Task: estimate the r2SCAN result for YMg2SbO6 in R3 (on the lattice of YCd2SbO6).
Answer: lowest ω_opt(Γ) (< 0 if imaginary) 141.9 cm⁻¹, average high-frequency dielectric constant 3.641, static refractive index n(0) averaged over directions 1.908 and optical anisotropy Δn (ne − no) -0.039

Task: estimate the PBEsol result for BaSrAu2P2 in Imm2.
Answer: calculated density 7.957 g/cm^3, nearest-neighbor distance averaged over all atoms 2.753 angstrom, unit cell dimension a 4.323 angstrom, b-axis lattice constant 17.51 angstrom, cell length c 7.510 angstrom and mean distance between the barium site and the 12 closest atoms 3.334 angstrom

Q: What does r2SCAN give for thortveitite-type lutetium pyrosilicate (at 4 GPa)?
A: The mean atomic volume is 12.2 A^3/atom.
In the lab, Lu2Si2O7 (C2/m) at ambient pressure shows a volume of 12.51 Å³/atom (293 K, diffraction).

Task: estimate the rev-vdW-DF2 result for Mo4C3Si in Pmm2 (remark: doubtful: it includes the strain energy of another functional's geometry).
Answer: ΔEf 0.01 eV/atom

Task: estimate the r2SCAN result for HfMoNi2Ge4 in P4mm.
Answer: mean atomic volume 14.9 A^3/atom

Task: estimate the PBEsol result for LiBrF4 in I-4.
Answer: mean atomic volume 16.2 A^3/atom

Q: What does PBEsol+DMFT give for VNbMoP3 in R3?
A: The maximum dynamically screened moment of a d shell in the paramagnetic state is 0.221 μB, the largest instantaneous d-electron local moment is 1.855 μB and the ratio of the quasiparticle effective mass to the band mass is 1.175.

Task: estimate the r2SCAN result for Heusler-type trimanganese silicide (-3.6% uniaxial strain along [001], other dimensions held) (remark: doubtful).
Answer: lowest ω_opt(Γ) (< 0 if imaginary) 289.1 cm⁻¹

Q: What does WC give for Sr2ScPO6 in I4/mmm (on the lattice of Sr2ScSbO6)?
A: The calculated min. direct gap is 3.056 eV.

Q: What does PET-OMAD-S (machine-learned potential) give for ordered Sc0.5In0.5N in R-3m?
A: The elastic stiffness c44 is 97.59 GPa, the Hill-averaged Poisson ratio is 0.245, the aggregate compressional wave velocity VP is 7.134 km s⁻¹, the polycrystalline transverse sound velocity is 4.146 km s⁻¹ and the θD from elastic constants is 600.7 K.

Q: What does r2SCAN give for ZnY2GeO6 in R-3?
A: The calculated min. direct gap is 4.516 eV.

Q: What does r2SCAN give for ordered BaHf0.5Zr0.5O3 in P4/mmm?
A: The mean atomic volume is 14.7 A^3/atom.

Task: estimate the r2SCAN result for HfVW in P3m1 (on the lattice of TiVW).
Answer: N(E) within ~0.2 eV of EF 1.018 states/eV per atom, average band velocity magnitude at EF 3.496 10⁵ m/s, free-carrier plasma energy averaged over all directions 5.588 eV, unscreened plasma energy in the basal plane 5.241 eV, Drude plasma energy ħω_p along the c axis 6.226 eV and direction-averaged resistivity scaling figure of merit (ρ0λ) 7.077 10⁻¹⁶ Ω m²

Q: What does PBEsol give for ThSi2-type yttrium disilicide?
A: The N(E) within ~0.2 eV of EF is 0.402 states/eV per atom.

Q: What does PBE0-1/3 give for MnTe (manganese telluride) in Cmc2_1 (+1.6% uniaxial strain along [100])?
A: The calculated energy gap is 4.33 eV.
When MnTe (P63/mmc) is measured, the band gap is 1.3 eV (roughly, an indirect gap, at liquid-helium temperature, on a bulk sample).

Task: estimate the r2SCAN result for Mn2W in I4/mmm.
Answer: mean atomic volume 14.1 A^3/atom